MgCu3S4 (P4mm), at 16 GPa; DFT (PBE); change in volume: -23.14 %
GdPt₂Sn₂ (P4/nmm, tetragonal); PBE+U; volume: 22.5 Å³/atom
MoSi₂C₃ (P3m1, trigonal); WC; density of states within about 0.4 eV of the Fermi level: 0.343 states/eV per atom
Ta₂NbN₃ (R32, rhombohedral); r2SCAN meta-GGA; shear modulus (Hill average): 250.2 GPa; Young's modulus (Hill average): 606.4 GPa; elastic constant C11: 657.5 GPa; elastic constant C12: 208.2 GPa; elastic constant C13: 146.3 GPa; elastic constant C33: 847.5 GPa
Sb4SeTe5 (C2/m), -1.5% uniaxial strain along [100]; DFT-LDA; longest distance from Te to its first shell of neighbours: 3.093 Å; mean transverse strain: 0.437 %
Bi2Sb2As3Br3 (Cm), -2.4% uniaxial strain along [010]; PBE+D3(BJ); density of states within about 0.2 eV of the Fermi level: 0.253 states/eV per atom; energy relative to the unstrained cell: 2.041 meV/atom; uniaxial stress, positive in tension: -0.988 GPa
AgCuCl₂ (P3m1, trigonal); GFN1-xTB (tight binding); mean electron effective mass: 0.69 m_e
HgHfNSb (P3m1, trigonal); MS2 (remark: doubtful); density of states within about 0.2 eV of the Fermi level: 0.167 states/eV per atom
HfZrO4 (P-4m2); DFT (PBEsol); mean electronic relative permittivity: 5.268; long-wavelength refractive index (mean over directions): 2.295; birefringence (extraordinary less ordinary index): -0.134
2H-stannic sulfide (P3̄m1, trigonal); PBE+D3(BJ); lowest optical phonon at the zone centre (negative if imaginary): 201.3 cm⁻¹; mean electronic relative permittivity: 8.115; long-wavelength refractive index (mean over directions): 2.849; vs experiment: electronic permittivity 5.7 (along c, infrared reflectivity), refractive index 2.16 (along c)
Ge₂N₂O (Cmc2₁, orthorhombic), (100)-plane biaxial strain: -1%; revPBE; calculated smallest direct gap: 2.883 eV
Zr₃Ta₃C₄ (P3m1, trigonal); DFT (PBE); calculated band gap: 0.00 eV
SnBi2Sb2Te7 (P3m1), +1.6% biaxial strain in the (0001) plane; rev-vdW-DF2; lattice constant a: 4.465 Å; lattice constant c: 23.54 Å; density: 6.839 g/cm³; mean distance to the nearest neighbour: 3.114 Å; shortest distance from Bi to its first shell of neighbours: 3.097 Å; longest distance from Bi to its first shell of neighbours: 3.283 Å
Ga₂AlBAs₄ (Pm, monoclinic), -1.5% uniaxial strain parallel to [100]; DFT (PBE); lattice constant a: 5.483 Å; lattice constant b: 3.898 Å; lattice constant c: 7.849 Å; density: 4.721 g/cm³; mean distance to the nearest neighbour: 2.295 Å; shortest distance from Al to its first shell of neighbours: 2.437 Å
MgZn4Se3Te2 (R3m); PET-OMat-S (machine-learned potential); shear modulus (Hill average): 20.60 GPa; Young's modulus (Hill average): 53.91 GPa; elastic constant C11: 80.40 GPa; elastic constant C12: 32.52 GPa; elastic constant C13: 27.84 GPa; elastic constant C33: 84.74 GPa
ordered Sn₀.₂₅Si₀.₂₅Ge₀.₅ (Pmm2, orthorhombic), (010)-plane biaxial strain: -2%; r2SCAN meta-GGA; lattice constant a: 4.042 Å; lattice constant b: 4.187 Å; lattice constant c: 17.19 Å; density: 5.003 g/cm³; mean distance to the nearest neighbour: 2.477 Å; shortest distance from Sn to its first shell of neighbours: 2.544 Å
Sc₃CoC₄ (Immm, orthorhombic), (001)-plane biaxial strain: +2%; DFT (PBE); lattice constant a: 3.495 Å; lattice constant b: 4.424 Å; lattice constant c: 11.83 Å; density: 4.390 g/cm³; mean distance to the nearest neighbour: 1.878 Å; shortest distance from Co to its first shell of neighbours: 2.081 Å; vs experiment: Sc3CoC4 (Immm): a = 3.393, b = 4.369, c = 11.985 Å (X-ray diffraction at room temperature, on the paper's own axes)
Li₂RhAlO₄ (P3̄m1, trigonal); MACE-MPA-0 (machine-learned potential) (remark: without LO-TO splitting); highest zone-center phonon frequency: 871 cm-1
NiAs-type CuSn; r2SCAN meta-GGA; lowest optical phonon at the zone centre (negative if imaginary): 109.3 cm⁻¹
Li₄SrSe₂I₂ (P4/mmm, tetragonal); DFT (PBEsol); calculated band gap: 2.00 eV
CdZnSSe (R3m); DFT (PBE); calculated smallest direct gap: 0.555 eV; vs experiment: Cd0.5Zn0.5S0.5Se0.5 (wurtzite, P63mc): band gap 2.45 eV (film, 300 K, optical transmission)
InGaAlAs₃ (P3m1, trigonal); SevenNet-0 (machine-learned potential); formation energy: -0.34 eV/atom
Pt₂Cu₃Al₅ (P4/mmm, tetragonal); DFT (PBE); lowest optical phonon at the zone centre (negative if imaginary): 54.65 cm⁻¹
Ba₂SrSn₃O₉ (P4/mmm, tetragonal), (001)-plane biaxial strain: +3%; HSE06@PBE; calculated smallest direct gap: 2.771 eV
monoclinic Y2O3 (C2/m); DFT (PBEsol); density: 5.563 g/cm³; mean distance to the nearest neighbour: 2.221 Å; lattice constant a: 13.83 Å; lattice constant b: 3.471 Å; lattice constant c: 8.558 Å; β of the conventional cell: 100.2 °; vs experiment: density 5.43 g/cm³ (monoclinic), a = 13.892, b = 3.494, c = 8.614 Å (synchrotron powder XRD, on the paper's own axes)
GeSi4 (R3m), +1% biaxial strain in the (10-10) plane; PET-OMAD-S (machine-learned potential); energy relative to the unstrained cell: 2.198 meV/atom; mean in-plane stress, positive in tension: 1.682 GPa
ordered LiTa₀.₅Nb₀.₅O₃ (R3, rhombohedral), (0001)-plane biaxial strain: -1.6%; DFT-LDA; hole mass (harmonic mean over directions): 2.198 m_e; energy relative to the unstrained cell: 4.508 meV/atom; mean in-plane stress, positive in tension: -4.074 GPa
NaBiF6 (R-3); DFT (PBEsol); static dielectric constant: 4.3
NbW₂Mo₃ (C2/m, monoclinic), (001)-plane biaxial strain: +0.8%; DFT (PBE); calculated band gap: 0.00 eV
SnWO₅ (Pmc2₁, orthorhombic); DFT (PBE); longest distance from W to its first shell of neighbours: 1.887 Å
LaCrSb₃ (lanthanum chromium triantimonide) (Pbcm, orthorhombic); r2SCAN meta-GGA; calculated band gap: 0.00 eV; vs experiment: band gap 0 eV (metallic, no gap)
RuNiSi₄ (R3̄m, rhombohedral); PW91; density of states within about 0.2 eV of the Fermi level: 0.347 states/eV per atom